Calculated properties

CaLaZnSbO6 [No. 8]
functional: HISS+SOC
bulk modulus: 160 GPa

aluminum tin antimonide Al4SnSb [No. 123]
functional: revTPSS
formation energy: 0.23 eV per atom

PdAuZn intermetallic [No. 107]
functional: optB88-vdW
resistivity times mean free path, ρλ (in the basal plane): 11.55 10⁻¹⁶ Ω m²
resistivity times mean free path, ρλ (along c): 9.808 10⁻¹⁶ Ω m²

B2 AuMg [Pm-3m], +2.25% biaxial strain in the (001) plane
functional: MACE-MPA-0 (machine-learned potential)
volume: 18.3 Å³ per atom
experiment: unstrained AuMg (Pm-3m): volume = 17.48 Å³/atom (diffraction)

magnesium telluride [No. 160], +1% biaxial strain in the (0001) plane, other dimensions held
functional: r²SCAN
mean distance to the nearest neighbour: 2.817 Å
shortest distance from Te to its first shell of neighbours: 2.816 Å
longest distance from Te to its first shell of neighbours: 2.822 Å

GaAl4As4Sb [Imm2]
functional: r²SCAN
density: 4.127 g/cm³
mean distance to the nearest neighbour: 2.487 Å
lattice constant a: 4.087 Å
lattice constant b: 4.089 Å
lattice constant c: 28.85 Å
mean distance from the Ga site to its 4 nearest neighbours: 2.478 Å

ZrCuIn intermetallic [No. 186]
functional: r2SCAN+SOC
volume: 19.0 Å³ per atom

MgAl4As4Se [No. 160]
functional: r²SCAN
mean electron effective mass: 0.34 electron masses

IrPdCuGa intermetallic [No. 216], +2% biaxial strain in the (001) plane, other dimensions held
functional: HSE06
remark: without LO-TO splitting
highest zone-center phonon frequency: 198 cm⁻¹

Zn4AsPN6 [No. 8], +2% biaxial strain in the (010) plane, other dimensions held
functional: r²SCAN
calculated band gap: 2.14 eV

strontium aluminum niobate [No. 87], -1.2% uniaxial strain along [110]
functional: GGA-PBEsol
volume: 11.6 Å³ per atom

zirconium copper palladium arsenide Zr4CuPdAs6 [No. 121]
functional: HSE06
density of states within about 0.4 eV of the Fermi level: 0.306 states/eV per atom

ordered Ga0.4Al0.6N [No. 160], at 4 GPa
functional: HSE06
calculated band gap: 4.31 eV
experiment: Ga0.4Al0.6N (alloy, wurtzite, P63mc): band gap = 4.72 eV (film, 295 K, optical transmission)

tantalum cadmium chloride Ta2CdCl6 [No. 12]
functional: r2SCAN+D3(BJ)
remark: without LO-TO splitting
highest zone-center phonon frequency: 338 cm⁻¹

MgTiPd2 intermetallic [No. 71]
functional: r²SCAN
density of states within about 0.4 eV of the Fermi level: 0.785 states/eV per atom
highest zone-centre vibration of the computed cell: 299.8 cm⁻¹

Ni2Al intermetallic [No. 36]
functional: HISS
density of states within about 0.2 eV of the Fermi level: 0.305 states/eV per atom

CaY2Cu2Au intermetallic [No. 107]
functional: HSE06
formation energy: -0.41 eV per atom

CoRu3Pd4Si4 [I-42m]
functional: PET-OMat-S (machine-learned potential)
formation energy: -0.40 eV per atom

SrH2CdO2Cl2 [No. 156]
functional: mBEEF
calculated smallest direct gap: 3.945 eV

zinc titanium oxide Zn6TiO8 [No. 225]
functional: HSE06+BSE
refractive index at 589 nm with excitons: 2.199

SrZnTeO5 [No. 15]
functional: HISS
calculated smallest direct gap: 4.938 eV

ScBiS3 [R3c], +1.6% uniaxial strain along [1-100]
functional: HSE06
calculated band gap: 2.47 eV

ordered Zr0.25Ti0.75Si [No. 8]
functional: r²SCAN
density: 4.633 g/cm³
mean distance to the nearest neighbour: 2.493 Å
lattice constant a: 7.182 Å
lattice constant b: 7.281 Å
lattice constant c: 5.088 Å
β of the conventional cell: 110.7 °

CoSF [No. 156]
functional: optB86b-vdW
formation energy: -1.18 eV per atom